First-principles data

compound; symmetry; case; functional; remark; result; experiment
tetragonal V6ON5; No. 139; in the unit cell of Nb6ON5; DFT (r2SCAN); -; "mean nearest-neighbour (NN) spacing 2.098 Å; mean distance d_avg of the 4 nearest atoms from the V site 2.120 Å"; -
rhombohedral Cu4W; No. 166; in the unit cell of WPd4; DFT (r2SCAN); -; "mean nearest-neighbour (NN) spacing 2.734 Å; mean distance d_avg of the 12 nearest atoms from the Cu site 2.764 Å"; -
orthorhombic Pt7Rh2; No. 69; in the unit cell of Co2Pt7; DFT (PBEsol); -; "mean nearest-neighbour (NN) spacing 2.689 Å; mean distance d_avg of the 12 nearest atoms from the Rh site 2.702 Å"; -
orthorhombic Cl; No. 64; -; r²SCAN+D3(BJ); doubtful; "mean nearest-neighbour (NN) spacing 2.000 Å; unit-cell edge length a 6.278 Å; lattice constant b 4.061 Å; shortest Cl nearest-neighbor distance 2.000 Å"; a = 6.29, b = 4.5, c = 8.21 Å (diffraction, on the paper's own axes)
orthorhombic Zn3MgSTe3; No. 38; +2% [100] uniaxial strain, lateral dimensions fixed; hybrid DFT (HSE06); -; "mean nearest-neighbour (NN) spacing 2.574 Å; shortest Zn–X distance (X in the first shell) 2.431 Å; distance from Zn to its farthest first-shell neighbor 2.706 Å"; -
tetragonal CuSrO2; No. 123; in the unit cell of SrAgO2; DFT (r2SCAN); -; "mean nearest-neighbour (NN) spacing 2.249 Å; mean distance d_avg of the 4 nearest atoms from the Cu site 2.101 Å"; -
BaGaSiF; P4/nmm; on the lattice of BaAlSiF; DFT (r2SCAN); -; "mean nearest-neighbour (NN) spacing 2.601 Å; mean distance d_avg of the 4 nearest atoms from the Ga site 2.574 Å"; -
rhombohedral GaZnScO4; No. 160; +2.4% biaxial strain parallel to (0001), zero out-of-plane strain; DFT (r2SCAN); -; "mean nearest-neighbour (NN) spacing 1.996 Å; shortest Sc–X distance (X in the first shell) 2.175 Å; distance from Sc to its farthest first-shell neighbor 2.188 Å"; -
monoclinic C10H24P2O4; No. 12; +2% [001] uniaxial strain, lateral dimensions fixed; rVV10; -; "mean nearest-neighbour (NN) spacing 1.213 Å; shortest O–X distance (X in the first shell) 1.270 Å; distance from O to its farthest first-shell neighbor 1.270 Å"; -
orthorhombic Ni6CoFe; No. 63; +1% biaxial strain parallel to (010), zero out-of-plane strain; DFT (PBEsol); -; "mean nearest-neighbour (NN) spacing 2.455 Å; shortest Ni–X distance (X in the first shell) 2.450 Å; distance from Ni to its farthest first-shell neighbor 2.514 Å"; -
monoclinic Hg2Cs2Br2I3Cl; No. 6; +1.6% [001] uniaxial strain, lateral dimensions fixed; DFT (r2SCAN); -; "mean nearest-neighbour (NN) spacing 2.826 Å; shortest I–X distance (X in the first shell) 2.745 Å"; -
stannite SnCdCu2Se4; -; sheared by +2.25% between the [100] and [001] axes; DFT (r2SCAN); -; "mean nearest-neighbour (NN) spacing 2.470 Å; shortest Sn–X distance (X in the first shell) 2.579 Å; distance from Sn to its farthest first-shell neighbor 2.588 Å"; -
monoclinic Al2In3P5; No. 12; +2.4% biaxial strain parallel to (001), zero out-of-plane strain; DFT (r2SCAN); -; "mean nearest-neighbour (NN) spacing 2.630 Å; shortest Al–X distance (X in the first shell) 2.563 Å; distance from Al to its farthest first-shell neighbor 2.649 Å"; -
trigonal Al2Fe3Ge; No. 164; in the unit cell of Fe3Al2Si; DFT (PBEsol); -; "mean nearest-neighbour (NN) spacing 2.406 Å; mean distance d_avg of the 8 nearest atoms from the Ge site 2.413 Å"; -
Ba4Au2BiP; Pmmm; +1.12% shear strain between [001] and [010]; hybrid DFT (HSE06); -; "mean nearest-neighbour (NN) spacing 3.465 Å; shortest Au–X distance (X in the first shell) 3.432 Å; distance from Au to its farthest first-shell neighbor 4.075 Å"; -
orthorhombic Pt3Ti; No. 59; in the unit cell of TiNi3; DFT (r2SCAN); -; "mean nearest-neighbour (NN) spacing 2.508 Å; mean distance d_avg of the 12 nearest atoms from the Pt site 2.534 Å"; -
SrCu2O3; Pmmn; +1.6% biaxial strain in the (010) plane, other dimensions held; DFT (PBEsol); -; "mean nearest-neighbour (NN) spacing 2.010 Å; shortest O–X distance (X in the first shell) 1.884 Å; distance from O to its farthest first-shell neighbor 1.993 Å"; -
TiNiAl6; C2; -2.4% uniaxial strain along [100], other dimensions held; DFT (r2SCAN); -; "mean nearest-neighbour (NN) spacing 2.649 Å; shortest Al–X distance (X in the first shell) 2.616 Å; distance from Al to its farthest first-shell neighbor 2.849 Å"; -
D0a Ni3Mo; -; +2.4% biaxial strain parallel to (001), zero out-of-plane strain; DFT (r2SCAN); -; "mean nearest-neighbour (NN) spacing 2.528 Å; shortest Mo–X distance (X in the first shell) 2.533 Å; distance from Mo to its farthest first-shell neighbor 2.620 Å"; -
trigonal Al2Ga2NP3; No. 156; +3% [0001] uniaxial strain, lateral dimensions fixed; hybrid DFT (HSE06); -; "mean nearest-neighbour (NN) spacing 2.214 Å; shortest P–X distance (X in the first shell) 2.309 Å; distance from P to its farthest first-shell neighbor 2.421 Å"; -
Sc2PSb; P63/mmc; on the lattice of Sc2PBi; DFT (r2SCAN); -; "mean nearest-neighbour (NN) spacing 2.772 Å; mean distance d_avg of the 6 nearest atoms from the Sb site 2.963 Å"; -
Rh8Ag; I4/mmm; on the lattice of Pt8Ag; DFT (r2SCAN); -; "mean nearest-neighbour (NN) spacing 2.655 Å; mean distance d_avg of the 10 nearest atoms from the Rh site 2.741 Å"; -
hexagonal Sc3As2Se; No. 194; in the unit cell of Sc3As2Te; DFT (r2SCAN); -; "mean nearest-neighbour (NN) spacing 2.762 Å; mean distance d_avg of the 6 nearest atoms from the Se site 2.913 Å"; -
CsTaAs2O8; C2/m; +1% biaxial strain in the (010) plane, other dimensions held; hybrid DFT (HSE06); -; "mean nearest-neighbour (NN) spacing 1.827 Å; shortest As–X distance (X in the first shell) 1.632 Å; distance from As to its farthest first-shell neighbor 1.706 Å"; -